Calculated properties

At the PBE0@PBE level, monoclinic WMoS2Se2 (Cm) (+0.5% isotropic strain within the (100) plane) shows a computed band gap of 1.9 eV. As measured, WMoS2Se2 (alloy, P63/mmc) has an optical gap of 1.74 eV (nanostructure, UV-Vis absorbance).